SrCaHfTiO6 in F-43m was studied in PBE, where its formation energy equals -3.15 eV per atom.
Within MS2, TaNbGa6 in P4/mmm (+3% biaxial strain in the (001) plane) is found to have a density of states within about 0.2 eV of the Fermi level of 0.180 states/eV per atom.
Within PBE, ordered InP₀.₂₅As₀.₂₅Sb₀.₅ in #156 ((0001) biaxial strain, ε = -0.75%) is found to have an energy relative to the unstrained cell of 1.054 meV/atom and a mean in-plane stress, positive in tension of -0.706 GPa.
A 2D sheet of In₅GaSe₆ (isotropic in-plane strain of +1.2%) was studied in TPSS (remark: doubtful), where its electron affinity equals 4.56 eV.
Within LDA, HfSSe in #156 is found to have a volume of 22.0 Å³ per atom.
Within PBE, beta-nickel monoaluminide is found to have a bulk modulus of 159 GPa. As measured, it has a bulk modulus of 166 GPa.
Within HSE06, a 2D sheet of scandium sesquitelluride (Sc₂Te₃) is found to have an ionization potential of 5.77 eV.
AuIn2 in Fm-3m was studied in PET-MAD-S 1.6 (machine-learned potential), where its shear modulus (Hill average) equals 15.17 GPa, its Young's modulus (Hill average) equals 42.14 GPa, its elastic constant C11 equals 79.59 GPa, its elastic constant C12 equals 55.10 GPa, its elastic constant C44 equals 17.51 GPa and its Poisson's ratio (Hill average) equals 0.389.
Within GFN1-xTB (tight binding), ordered W₀.₅Mo₀.₅S₂ in #160 (remark: doubtful: it relaxed to a cell whose proportions differ from the given one's by over 8%) is found to have a mean electron effective mass of 0.86 electron masses.
Ge2V2O5 in P-3m1 was studied in rev-vdW-DF2, where its density of states within about 0.2 eV of the Fermi level equals 0.445 states/eV per atom, its spin polarisation near the Fermi level equals 64.13 % and its largest spin moment on one atom equals 1.105 μB.
Within PBEsol, YScIn₂N₄ in #166 ([112̄0] axis strained uniaxially by -3%) is found to have a calculated band gap of 1.64 eV.
SnGe₂Sb₂Se₆ in #160 was studied in MACE-MPA-0 (machine-learned potential) (remark: doubtful: it includes the strain energy of another functional's geometry), where its formation energy equals -0.24 eV per atom.
MnZn₃ in #166 was studied in PBEsol (remark: not the ground state), where its net magnetic moment equals 0.69 μB per atom.
Within PBEsol, In₂GaP₂As in #156 is found to have a volume of 24.5 Å³ per atom.
matlockite-type BaFCl in P4/nmm (+1.6% biaxial strain in the (001) plane) was studied in PET-OMat-S (machine-learned potential), where its volume equals 24.7 Å³ per atom. In experiments on unstrained BaFCl (P4/nmm), the volume is 23.56 Å³/atom (diffraction).
Within PET-OMAD-S (machine-learned potential), baddeleyite-type hafnium(IV) oxide is found to have a volume of 11.3 Å³ per atom. When it is measured, the volume is 11.53 Å³/atom (diffraction).
Within PBEsol, Fe₃Co₃O₈ in #166 is found to have a volume of 9.6 Å³ per atom.
Within PBE, Pt₃P in #82 is found to have a density of states within about 0.4 eV of the Fermi level of 0.565 states/eV per atom.
Within r2SCAN, dipalladium silicide (Pd₂Si) in #194 is found to have a formation energy of -0.48 eV per atom. In the lab, Pd2Si (P-62m) shows a formation enthalpy of -240.2 kJ/mol.
Within HSE06, a 2D sheet of ScSnSbS₄ (remark: doubtful) is found to have an electron affinity of 4.07 eV.
Within PBE0@PBE, MgCdZn2O4 in Amm2 (+2% uniaxial strain along [100]) is found to have a calculated smallest direct gap of 2.985 eV.
Within HSE06, MgCuP in #62 is found to have a calculated smallest direct gap of 1.447 eV.
ordered Cd₀.₅Hg₀.₅S₀.₅Te₀.₅ in #156 ([0001] axis strained uniaxially by +1%) was studied in r²SCAN+SOC, where its volume equals 30.4 Å³ per atom.
Within SevenNet-0+D3(BJ) (machine-learned potential), cubic perovskite barium lithium hydride is found to have a shear modulus (Hill average) of 31.61 GPa, a Young's modulus (Hill average) of 76.55 GPa, an elastic constant C11 of 81.87 GPa, an elastic constant C12 of 25.27 GPa, an elastic constant C44 of 34.02 GPa and a Poisson's ratio (Hill average) of 0.211.
ordered Mg₀.₅Zn₀.₅O in #166 was studied in HSE06, where its calculated band gap equals 4.14 eV. In the lab, Mg0.5Zn0.5O (alloy, P63mc) shows a band gap of 4.5 eV (film).
Within r²SCAN+D3(BJ), rocksalt bismuth monoselenide is found to have a density of states within about 0.2 eV of the Fermi level of 0.734 states/eV per atom and a mean Fermi velocity of 10.23 10⁵ m/s.
Within WC, ordered Mg₀.₇₅Zn₀.₂₅S₀.₇₅Se₀.₂₅ in #25 (-3% (001) biaxial strain, out-of-plane dimension fixed) (remark: doubtful) is found to have a hole mass (harmonic mean over directions) of 0.838 m_e.
Within LDA, KLaZr₂O₆ in #44 (remark: doubtful: it includes the strain energy of another functional's geometry) is found to have an energy relative to the Pmma structure of 33.96 meV/atom.
Within r2SCAN, delafossite CuRhO₂ in #166 ([11̄00] axis strained uniaxially by -0.8%) is found to have a calculated band gap of 0.98 eV. Experimentally, unstrained CuRhO2 (3-layer polytype, R-3m) has a band gap of 1.9 eV (powder, absorption edge in diffuse reflectance).
Within PBEsol+D3(BJ), ordered Cd₀.₂₅Hg₀.₂₅Zn₀.₅S in #156 (+3% (0001) biaxial strain, out-of-plane dimension fixed) is found to have a mean electron effective mass of 0.11 electron masses.
YIn₇N₈ in #65 was studied in PBEsol, where its volume equals 12.8 Å³ per atom.
Within HSEsol, chalcopyrite copper indium selenide (uniaxial ε_[110] = +2.25%, ε⊥ = 0) is found to have a calculated band gap of 0.47 eV. Experimentally, unstrained CuInSe2 (chalcopyrite, I-42d) has a band gap of 1.01 eV (300 K).